Computed values

We ran DFT-LDA on Pt<sub>4</sub>Si (I4/m, #87) and found that its formation energy is -0.2 eV atom⁻¹.
We ran r2SCAN+D3(BJ) on Y<sub>3</sub>B<sub>2</sub> (R-3m, #166) and found that its D(E) averaged from about 0.2 eV below to about 0.2 eV above E<sub>F</sub> is 0.984 states/eV per atom.
When Cr2IrRh (P4/mmm) is calculated with HSE06 hybrid DFT, the mean atomic volume is 13 Å³ per atom.
When HfTiRuN3 (I4mm) is calculated with r2SCAN+SOC, the D(E) averaged from about 0.2 eV below to about 0.2 eV above E<sub>F</sub> is 0.237 states/eV per atom.
We ran DFT-LDA on Au<sub>3</sub>Na<sub>2</sub>KSbP (R3m, #160) and found that its shear modulus (VRH average) is 16.65 GPa, its Hill Young's modulus E<sub>H</sub> is 43.60 GPa, its elastic constant C<sub>11</sub> is 61.73 GPa, its elastic constant C<sub>12</sub> is 29.71 GPa, its elastic constant C<sub>13</sub> is 24.56 GPa and its elastic constant C<sub>33</sub> is 61.52 GPa.
We ran MACE-MPA-0 (machine-learned potential) on Sc4GaB3O12 (P-1) and found that its softest optical mode frequency at q = 0 (negative if unstable) is -70.18 cm⁻¹.
We ran mBEEF on ZnCa<sub>3</sub>O<sub>4</sub> (Pm, #6) and found that its m<sub>e</sub>* is 0.41 m0.
When ScRbO<sub>2</sub> (P4/nmm, #129) is calculated with r2SCAN-L, the mean atomic volume is 17 Å³ per atom. Experiment gives ScRbO2 (P63/mmc) a volume of 14.63 Å³/atom (diffraction).